DFT results

When vanadium(III) borate (R-3c, no. 167) (on the lattice of CrBO3) is calculated with DFT (LDA), the total magnetic moment per atom is 0.4 μB per atom. In the lab, unstrained VBO3 (R-3c) shows a saturation moment per atom of 0.362 μB (single crystal, static magnetisation). We ran vdW-DF-C09 on CoFeO₂ (P3m1, no. 156) (-1.5% uniaxial strain along [0001]) and found that its total magnetic moment per atom is 1.7 μB per atom. When Co2LaTaN4 (I-4m2) (at 6 GPa) is calculated with TPSS, the total magnetic moment per atom is 0.5 μB per atom. We ran vdW-DF-C09 on PtPdCo (I4mm, no. 107) and found that its total magnetic moment per atom is 0.9 μB per atom. When ordered Fe₂As₀.₅P₀.₅ (P4mm, no. 99) is calculated with SCAN, the total magnetic moment per atom is 0.0 μB per atom. We ran DFT-PBE on manganese monoselenide (R-3m, no. 166) (-2% biaxial strain in the (0001) plane) and found that its total magnetic moment per atom is 0.0 μB per atom. We ran DFT-r2SCAN on InCoNa₂F₇ (Ima2, no. 46) and found that its total magnetic moment per atom is 0.3 μB per atom. When spinel zinc iron oxide (spins alternating (001) planes) is calculated with DFT-PBEsol (remark: doubtful), the total magnetic moment per atom is 0.0 μB per atom. When pyrochlore Mn₂In₂O₇ (spins ferromagnetic) is calculated with LDA+U, the total magnetic moment per atom is 0.5 μB per atom. We ran AM05 on BiGaFe₃Mn₃ (P-6m2, no. 187) (-3% uniaxial strain along [0001]) and found that its total magnetic moment per atom is 1.5 μB per atom. We ran DFT-PBEsol on MnTiO3 (R3c) (at 2 GPa) and found that its total magnetic moment per atom is 0.0 μB per atom. We ran DFT-r2SCAN on InCoAg₂F₇ (Imma, no. 74) and found that its total magnetic moment per atom is 0.3 μB per atom.